DFT results

Crystal & Symmetry & Method & Formation energy per atom [eV/atom] & experiment \\
\hline
Ta2MoN5 & C2, no. 5 & r²SCAN & -0.9 & - \\
ZnTaN2 & Fd-3m & r²SCAN & -0.6 & - \\
Al4GeC2 & Fd-3m, no. 227 & r²SCAN & -0.1 & - \\
Bi2Sb2TeSe5 & P2_1/m, no. 11 & r2SCAN+rVV10 & -0.3 & - \\
KLiLa5MoTc4O18 & P21 & HSE & -2.5 & - \\
Bi2MoO5 & Pca2_1, no. 29 & r2SCAN+rVV10 & -1.7 & - \\
Ni2WAl & P-1, no. 2 & r²SCAN & -0.3 & - \\
Lu2ZrO5 & C2/c, no. 15 & r²SCAN & -3.8 & - \\
Co2Ni & Immm, no. 71 & r²SCAN & 0.0 & - \\
In2CrO3 & P-3, no. 147 & r2SCAN+U & -1.7 & - \\
BaCaCl4F16 & P422, no. 89 & r2SCAN+rVV10 & -1.7 & - \\
hexagonal Laves phase ZrAl2 & - & r²SCAN & -0.6 & formation enthalpy -168.9 kJ/mol (C14 Laves, MgZn2 type (hP12), 298 K, solution calorimetry in liquid Al) \\
NbWCo2 & P21/m & r²SCAN & 0.0 & - \\
CuGa3O6 & P21/m & r²SCAN & -1.7 & - \\
Y2Sn2Te & Amm2, no. 38 & r²SCAN & -1.0 & - \\
BiFeO3 & P21 & HSE & -1.4 & - \\
RhPS & Pca2_1, no. 29 & r2SCAN+rVV10 & -0.9 & - \\
GeIrO4 & Cmmm & r²SCAN & -1.4 & - \\
KCo3Ru4O12 & P-1, no. 2 & r²SCAN & -1.1 & - \\
Hg2Te & P3_121, no. 152 & r2SCAN+rVV10 & 0.0 & - \\
ZrNSe & P2_1/m, no. 11 & r2SCAN+rVV10 & -1.4 & - \\
TaC2O6 & P-3, no. 147 & r2SCAN+rVV10 & -1.9 & - \\
Ir2MnSi & I4/mmm, no. 139 & r²SCAN & -0.5 & - \\
K2PrCl5 & Pnma, no. 62 & r2SCAN+rVV10 & -2.6 & - \\